Calculated properties

crystal  space group  system  theory  remark  result  experiment
2H-AlCuO₂  No. 194  Na at the Cu position, 25% Na substitution  HSE  -  calculated widest gap near the Fermi level 3.604 eV; calculated gap between filled and empty levels 3.604 eV  -
Cu₄AgU  No. 216  -  MS-B86bl  not the ground state  density of states within about 0.4 eV of the Fermi level 1.261 states/eV per atom; spin polarisation near the Fermi level 69.06 %; largest spin moment on one atom 1.606 μB  -
Sn₇GeSi₆  No. 160  -  vdW-DF3-opt1  -  density of states within about 0.4 eV of the Fermi level 0.159 states/eV per atom  -
Co₆Ru  No. 166  -  optB88-vdW  -  density of states within about 0.4 eV of the Fermi level 1.330 states/eV per atom; spin polarisation near the Fermi level -39.33 %; largest spin moment on one atom 1.616 μB  -
Ca2Ti2SnO8  C2/m  (100) surface, 10.4 Å film  r²SCAN  -  surface energy 1.08 J/m²  -
Be₃MgPo₄  No. 215  -  GGA-PBEsol  -  bulk modulus 45 GPa  -
ZnPd₂Fe  No. 123  (1 1 0) face, 5.9 Å thick  HSE12s  doubtful: it includes the strain energy of another functional's geometry  surface energy 1.32 J/m²  -
Hg₂CdS₃  No. 44  (1 0 0) face, 12.4 Å thick  r2SCAN+rVV10  -  electron affinity 4.92 eV  -
Pt₄Rh  No. 166  -  GGA-PBEsol  -  density of states within about 0.2 eV of the Fermi level 1.774 states/eV per atom  -
Cd2Zn2SSe3  Amm2  P substituting for Se (site 2 of 2), 1 in 12  HSE  doubtful: it includes the strain energy of another functional's geometry  substitution energy 2.66 eV  -
Al₂Zr₆P  No. 189  -  MACE-MPA-0 (machine-learned potential)  -  volume 20.0 Å³ per atom  -
V₂Zn₃O₈  No. 64  -  BEEF-vdW  -  calculated widest gap near the Fermi level 2.917 eV; calculated gap between filled and empty levels 2.917 eV  band gap = 2.96 eV (powder, UV-vis absorption edge with integrating sphere)
Co₂LaSiP  No. 107  -  MACE-MPA-0 (machine-learned potential)  without LO-TO splitting  highest zone-center phonon 336 cm⁻¹  -
LiAlSi  F-43m  neutral Si-on-Al antisite, 48-atom cell, from the pure elements  HSE  doubtful: it includes the strain energy of another functional's geometry  formation energy 1.40 eV  -
IrSrGe₃  No. 107  neutral missing Ir atom, 25-site supercell, all Δμ = 0 relative to the elemental phases  r2SCAN+SOC  doubtful: it includes the strain energy of another functional's geometry  formation energy 2.29 eV  -
Sn₆Te₃Se₂  No. 12  -  PET-OMAD-S (machine-learned potential)  -  shear modulus (Hill average) 11.32 GPa; Young's modulus (Hill average) 30.82 GPa; highest zone-centre vibration of the computed cell 148.7 cm⁻¹; Poisson's ratio (Hill average) 0.361; longitudinal speed of sound in a polycrystal 2.805 km/s; transverse speed of sound in a polycrystal 1.307 km/s  -
SrAsO3  C2/m  -  PBEsol+D3  doubtful  hole mass (harmonic mean over directions) 0.694 m_e  -
BiLuO₂  No. 166  (112̄0) face, 5.1 Å thick  r²SCAN  -  density of states within about 0.2 eV of the Fermi level 0.107 states/eV per atom  -
Ba7In3O2  P2/m  Y substituting for Ba (site 3 of 4), 1 in 14  GGA-PBEsol  -  substitution energy -0.29 eV  -
FeCa₃N₃  No. 63  (0 0 1) face, 7.4 Å thick  r²SCAN  -  magnetic moment 0.43 μB per atom  -
cubic antiperovskite Ca₃GeO  No. 221  -  HSE  -  calculated widest gap near the Fermi level 0.618 eV; calculated gap between filled and empty levels 0.618 eV  Ca3GeO (Imma): band gap = 0.8 eV (powder, diffuse reflectance)
Pd₂LaMg  No. 166  (112̄0) face, 9.0 Å thick  TM  doubtful: it includes the strain energy of another functional's geometry  surface energy 1.30 J/m²  -
CoYSb₂  No. 129  -  optB88-vdW  doubtful: it includes the strain energy of another functional's geometry  formation energy -0.55 eV per atom  -
Cu2AlTeSe2  Cmc21  -  vdW-DF2  -  density of states within about 0.4 eV of the Fermi level 0.550 states/eV per atom  -
Pb₃Mg₂S₃Se₂  No. 12  Br at the S position (next to 3 Mg and 3 Pb), 1 in every 9 substituted  HSE  -  calculated widest gap near the Fermi level 0.790 eV; calculated gap between filled and empty levels 0.000 eV  -
BiSbO₄  No. 88  -  HSEsol+SOC  -  calculated band gap 3.51 eV  -
Al₂ZnPtCa  No. 107  neutral O in an interstitial position, supercell of 25 atoms  r2SCAN+D3(BJ)-ATM  -  density of states within about 0.4 eV of the Fermi level 0.404 states/eV per atom  -
Sn2GeSi  P63mc  neutral Si-on-Sn antisite (next to 1 Si and 3 Sn), 32-atom cell, from the pure elements  revTPSS  doubtful: it includes the strain energy of another functional's geometry  formation energy -0.06 eV  -
TiCu₂Te₃  No. 11  -  PBEsol+DMFT  -  largest lasting moment of a d shell in the paramagnet 0.129 μB; largest instantaneous moment of a d shell 1.596 μB; mass enhancement of the quasiparticles 1.142  -
ordered Ba₀.₂₅Sr₀.₇₅O  No. 221  Br at the O position (next to 2 Ba and 4 Sr), 1 in every 16 substituted  r2SCAN+rVV10  doubtful: the moment doesn't fit the electron count, so bands are partly filled on this k-mesh  calculated widest gap near the Fermi level 2.674 eV; calculated gap between filled and empty levels 0.000 eV  -
SnMn₃  No. 194  (0001) face, 8.5 Å thick  LDA  -  work function 4.58 eV  -
CdGa2HfO6  P-3m1  (11-20) surface, 6.8 Å film  GGA-PBEsol  -  electron affinity 3.97 eV  -